Computed values

- Mn$_{3}$Si (space group Pm-3m), fixed Mn$_{3}$Ge cell: r2SCAN+rVV10 electronic density of states near the Fermi level (within about 0.2 eV) 0.651 states/eV per atom, ⟨v$_{F}$⟩ 2.559 10⁵ m/s, spin polarization near the Fermi level -44.47 %, highest spin moment of any atom 3.205 μB; vs experiment: unstrained Mn3Si (D0_3, Fm-3m): ordered moment = 1.72 μB (for Mn, 4.2 K, C site)
- Cd$_{4}$Zn$_{3}$S$_{5}$Te$_{2}$ (space group R3m): DFT-PBEsol cell volume per atom 25 Å³/atom
- LaAlSeS (space group Pm): DFT-PBEsol (remark: without LO-TO splitting) highest-frequency Γ mode without LO–TO splitting 317 1/cm
- Cu$_{2}$Hg$_{2}$Sc$_{2}$TeS$_{5}$ (space group P1): HISS theoretical smallest direct gap 1.972 eV
- AsSe$_{3}$S$_{2}$F (space group P1): rVV10 mean nearest-neighbour (NN) separation for selenium 2.261 Å
- TaNb$_{5}$Ir$_{2}$ (space group I4/mmm): PBEsol+SOC electronic density of states near the Fermi level (within about 0.2 eV) 0.839 states/eV per atom
- RbNaMg$_{2}$As$_{2}$ (space group P4mm): DFT-PBEsol (remark: without LO-TO splitting) highest-frequency Γ mode without LO–TO splitting 298 1/cm
- TaNbMo$_{2}$ (space group Pm): PET-OMat-S (machine-learned potential) (remark: without LO-TO splitting) highest-frequency Γ mode without LO–TO splitting 233 1/cm
- HfZr5Al3N3 (space group Cm): DFT-r2SCAN volumetric mass density 6.433 g/cm^3, mean nearest-neighbor separation 2.427 Å, length of lattice vector a 5.577 Å, b-axis lattice constant 9.658 Å, cell parameter along the c axis 7.495 Å, β (conventional cell) 104.4 °
- AgZrPO$_{5}$ (space group C2/c): HLE16 theoretical band gap E$_{g}$ 3.9 eV
- Al3As2Sb (space group I-4m2): DFT-PBEsol cell volume per atom 25 Å³/atom
- AlN (space group R3m): DFT (LDA) theoretical smallest direct gap 4.233 eV; vs experiment: AlN (F-43m): smallest direct gap = 5.93 eV (film, spectroscopic ellipsometry)